Within DFT-HSE06, Si₆C₅Sn (P3m1, trigonal) (at 1 gigapascals) is found to have a calculated bandgap energy of 0.0 eV. Within HSEsol, MgGa2Te4 (P-42m) is found to have a calculated bandgap energy of 1.3 eV. Cd₂Zn₄S₃Se₃ (P3m1, trigonal) was studied in DFT-HSE06, where its calculated bandgap energy equals 1.7 eV. Sn₂GeSeTe₂ (P3m1, trigonal) (under biaxial strain of -1% in the (0001) plane) was studied in DFT-PBEsol (remark: doubtful: the gap is so narrow that the bands may be crossed or inverted), where its calculated bandgap energy equals 0.1 eV. Within RS-DDH, AgCdPS4 (I-4) is found to have a calculated bandgap energy of 3.3 eV. Within DFT-r2SCAN, C₄H₇BrINTe₂ (Cc, monoclinic) (at 6 gigapascals) is found to have a calculated bandgap energy of 1.5 eV. Within DFT-PBEsol, Ti₃MoAl₂ (P4/mmm, tetragonal) (at 4 gigapascals) is found to have a calculated bandgap energy of 0.0 eV. Experiment gives CdSnO3 (perovskite) a band gap of 3.0 eV. Within HISS, CdSnO₃ (R32, rhombohedral) (R3 ordering, 75% unlike pairs) is found to have a calculated bandgap energy of 3.1 eV. Within rev-vdW-DF2, CaMgP₂Te₃Se₃ (P1, triclinic) is found to have a calculated bandgap energy of 1.4 eV. Within HSE12, Al₆Si₅ (R3̄c, rhombohedral) (constrained to the Al₆Ge₅ lattice) is found to have a calculated bandgap energy of 1.1 eV. Cu₂HgSiS₄ (I4̄2m, tetragonal) (at 8 gigapascals) was studied in r2SCANh, where its calculated bandgap energy equals 1.7 eV. Ru₆PtNi₂ (P3̄m1, trigonal) was studied in HISS, where its calculated bandgap energy equals 0.0 eV. In experiments on unstrained PbO2 (β, P42/mnm), the optical gap is 1.7 eV. beta-PbO₂ (P4₂/mnm, tetragonal) (under biaxial strain of +3% in the (001) plane) was studied in DFT-HSE06, where its calculated bandgap energy equals 0.4 eV. When unstrained HfSe3 (P21/m) is measured, the band gap is 1.02 eV. Within HSE06+D3(BJ), HfSe3 (P21/m) (-1% biaxial strain in the (001) plane) is found to have a calculated bandgap energy of 0.8 eV. Co2Rh2NiAg (Amm2) was studied in BEEF-vdW, where its calculated bandgap energy equals 0.0 eV. Cs2Rb2AuBr2Cl (P2/m) was studied in DD-RSH-CAM, where its calculated bandgap energy equals 5.1 eV.